formula  space group  system  theory  result  experimental value
CsRbZrF6  P-3m1  -0.75% uniaxial strain along [1-100]  MACE-MPA-0 (machine-learned potential)  average volume per atom 20 Å^3/atom  -
MnSiSb2  P3m1  -  LDA  unit-cell parameter a 3.951 Å; unit-cell parameter c 7.493 Å; volumetric mass density 5.354 g/cm³; average nearest-neighbour interatomic distance 2.557 Å; distance from manganese to the closest atom in its first coordination shell 2.542 Å; d$_{max}$ from Mn to its first coordination shell 2.554 Å  -
Nb1 Si6 Ta2  C2/m, #12  -  GGA-PBE  average volume per atom 15 Å^3/atom  -
Ba2 Bi1 O6 Y1  P4/mmm, #123  P4/mmm configuration, 33% heteroatomic pairs  GGA-PBEsol  average volume per atom 16 Å^3/atom  Ba2 Bi1 O6 Y1 (Fm-3m): volume 15.73 Å³/atom (diffraction)